Simulation summary

[GGA-PBEsol] Ga4SbAs3 (space group #215), lattice fixed to that of In4SbAs3: shear modulus (Hill average) = 26.94 GPa, Young's modulus (Hill average) = 57.12 GPa, elastic constant C11 = 52.07 GPa, elastic constant C12 = 6.43 GPa, elastic constant C44 = 30.09 GPa, Poisson's ratio (Hill average) = 0.060
[PET-MAD-S 1.6 (machine-learned potential)] Hf8C5 (space group R-3m): bulk modulus = 139 GPa
[GGA-PBEsol] Ge2STe (space group #8), under an applied pressure of 8 GPa: volume = 20 Å³ per atom
[PET-OMAD-S (machine-learned potential)] ZrMo5N6 (space group #12), biaxially strained by +0.8% in the (001) plane: energy relative to the unstrained cell = 2.195 meV/atom, mean in-plane stress, positive in tension = 4.226 GPa
[PBE+D3(BJ)] B2NP (space group P-6m2), at 2 GPa: lattice constant a = 2.906 Å, lattice constant c = 6.706 Å, density = 2.255 g/cm³, mean distance to the nearest neighbour = 1.678 Å, shortest distance from P to its first shell of neighbours = 1.678 Å, longest distance from P to its first shell of neighbours = 1.678 Å
[TPSS] cubic BaSnO3 (space group Pm-3m), started as P4mm (remark: doubtful: it includes the strain energy of another functional's geometry): energy relative to the Pm-3m structure = -0.15 meV/atom
[GGA-PBEsol] In2NAs (space group R3m): density of states within about 0.2 eV of the Fermi level = 0.198 states/eV per atom
[PET-OMat-S (machine-learned potential)] NiPb2 (space group #58): volume = 24 Å³ per atom
[LAK] SnSiGe2 (space group #156): density of states within about 0.2 eV of the Fermi level = 0.020 states/eV per atom
[GLLB-SC] Cd4PTe2Br (space group #25): hole mass (harmonic mean over directions) = 0.368 m_e
[PET-MAD-S 1.6 (machine-learned potential)] LuYOsAu (space group #216): bulk modulus = 108 GPa
[r2SCAN+D3(BJ)] Si3C (space group P-4m2): density of states within about 0.2 eV of the Fermi level = 0.083 states/eV per atom
[GGA-PBEsol] Li3Ag (space group #139): formation energy = -0.1 eV per atom
[GGA-PBEsol] NaCu7O4 (space group #10): mean electron effective mass = 1.88 electron masses
[CHGNet 0.3.0 (machine-learned potential)] PbI2, sheet, +1% biaxial strain in its plane (remark: without LO-TO splitting): highest zone-center phonon frequency = 65 cm⁻¹
[rev-vdW-DF2] HgZnS2 (space group #156): computed smallest direct gap = 0.250 eV
[GGA-PBEsol] PbHfO3 (space group #87): formation energy = -2.6 eV per atom
[PW91] antifluorite Mg2Si: volume = 22 Å³ per atom [experiment: volume 21.34 Å³/atom (diffraction)]
[rev-vdW-DF2] Sc2GeSb2Se7 (space group P-3m1): lattice constant a = 3.955 Å, lattice constant c = 22.42 Å, density = 5.244 g/cm³, mean distance to the nearest neighbour = 2.761 Å, shortest distance from Sc to its first shell of neighbours = 2.626 Å, longest distance from Sc to its first shell of neighbours = 2.880 Å
[SevenNet-0 (machine-learned potential)] AlB7N8 (space group #44) (remark: doubtful: it includes the strain energy of another functional's geometry): formation energy = -1.1 eV per atom
[GGA-PBE] Mg3CdZn4O8 (space group #6): formation energy = -1.8 eV per atom
[GGA-PBEsol] Fe7NiB4 (space group Amm2), at 2.5 GPa: density of states within about 0.4 eV of the Fermi level = 0.792 states/eV per atom, spin polarisation near the Fermi level = -17.73 %, largest spin moment on one atom = 2.016 μB
[GGA-PBE] Tb2CoAl (space group #185): formation energy = -0.3 eV per atom
[HSE06@PBE] Ge3Si3N8 (space group #174), under biaxial strain of +2% in the (0001) plane, other dimensions fixed: computed smallest direct gap = 3.917 eV
[rev-vdW-DF2] PdAuSn8 (space group #21), biaxially strained by -1.5% in the (001) plane: density of states within about 0.2 eV of the Fermi level = 0.391 states/eV per atom
[GGA-PBEsol] GeS (space group Fm-3m), on the lattice of GeSe: mean distance to the nearest neighbour = 2.779 Å, mean distance from the S site to its 6 nearest neighbours = 2.779 Å
[GGA-PBEsol] SnSi2O6 (space group #21), biaxially strained by +1.6% in the (001) plane: volume = 16 Å³ per atom
[LDA] PbSiGe2 (space group #3), lattice fixed to that of SnSiGe2: mean distance to the nearest neighbour = 2.589 Å, mean distance from the Pb site to its 6 nearest neighbours = 2.864 Å
[MACE-MPA-0 (machine-learned potential)] Mg4SSeTe2 (space group #156) (remark: without LO-TO splitting): highest zone-center phonon frequency = 349 cm⁻¹
[PBE0@PBE] HfZrS2Se2, sheet, -1.5% biaxial strain in its plane: computed band gap = 2.0 eV
[GGA-PBE] alumotantite (AlTaO4), biaxially strained by -3% in the (100) plane: computed smallest direct gap = 3.517 eV
[GGA-PBEsol] CdTe (space group #194): density of states within about 0.2 eV of the Fermi level = 0.221 states/eV per atom, mean Fermi velocity = 4.567 10⁵ m/s